Simulation summary

At the revPBE level, CuZr (Cmcm) (remark: doubtful) shows an avg. Fermi velocity v_F of 2.284 10⁵ m/s. At the PET-MAD-S 1.6 (machine-learned potential) level, Ag5CuBi2 (Pmm2, No. 25) shows a volume per atom of 19.9 Å^3/atom. According to PBEsol, baddeleyite-type TiO2 has a cell parameter a of 4.783 Å, a lattice constant b of 4.867 Å, a unit-cell edge length c of 5.004 Å, a mass density of 4.624 g/cm³, a mean NN distance of 1.914 Å and a β angle of the conventional unit cell of 100.0 deg. In experiments on TiO2 (P21/c), the density is 4.72 g/cm³ (akaogiite). At the rev-vdW-DF2 level, monoclinic MnSb2S4 (C2/m) shows a maximum site-projected spin moment of 4.191 μB. According to PBE, Co2SbAsS2 (P21) (+1.6% biaxial strain in the (001) plane) has a directional harmonic mean hole mass ⟨1/m_h*⟩⁻¹ of 0.549 m0, a strain energy of 7.074 meV/atom and an average in-plane normal stress (+ tensile, − compressive) of 4.500 GPa. According to PBE+D3(BJ), NbWS4 (Cm, No. 8) (under +5.4% shear between [001] and [010]) has a computed band gap of 0.00 eV. According to AM05, Ga2Te5 (I4/m) has a computed E_g^dir of 0.929 eV. Measurements on Ga2Te5 (I4/m) find a smallest direct gap of 1.36 eV (film, optical absorption corrected for scattering). At the PBEsol level, In4AlP3Sb2 (Cm, No. 8) shows a formation energy from the elements of -0.16 eV per atom. According to PBE, ZrHf3Si8 (C222, No. 21) has a computed band gap of 0.00 eV. According to PBEsol, MnVC2 (P-6m2, No. 187) (uniaxial [0001] strain of -3%, laterally clamped) has a density of states within about 0.2 eV of the Fermi energy of 0.419 states/eV per atom, an avg. Fermi velocity v_F of 2.409 10⁵ m/s, a strain energy of 19.82 meV/atom and a uniaxial stress (tension positive) of -26.06 GPa. According to r²SCAN, LaLuAl2O6 (P4/mmm, No. 123) (external pressure of 7.5 GPa) has a computed band gap of 3.77 eV. At the PBE level, NaLaSn2O6 (Fm-3m, No. 225) shows a CBM effective mass of 0.20 m0. At the r²SCAN level, Pt2Al3 (P-3m1, No. 164) (external pressure of 8 GPa) shows a cell parameter a of 4.144 Å, a unit-cell edge length c of 5.130 Å, a mass density of 10.26 g/cm³, a mean NN distance of 2.477 Å, a smallest first-neighbour distance of platinum of 2.461 Å and a longest Pt bond length in the first coordination shell of 2.939 Å. Experimentally, Pt2Al3 (Ni2Al3 type, P-3m1) at ambient pressure has a = 4.208, c = 5.172 Å. Experimentally, Pt2Al3 (phase not stated) at ambient pressure has a density of 9.862 g/cm³ (phase stable below 1794 K, X-ray). At the PBE+D3(BJ) level, Hf4ZrS2Se8 (P-3m1, No. 164) (external pressure of 6 GPa) shows a volume change of -11.10 %. At the PBE level, Sr2Mn6Si5 (I4/mmm, No. 139) shows a cell parameter a of 4.004 Å and a unit-cell edge length c of 27.39 Å. At the PBEsol level, GaAl2AsSb2 (Imm2, No. 44) (external pressure of 3 GPa) (remark: without LO-TO splitting) shows a maximum zone-center phonon frequency (no LO-TO splitting) of 369 cm⁻¹.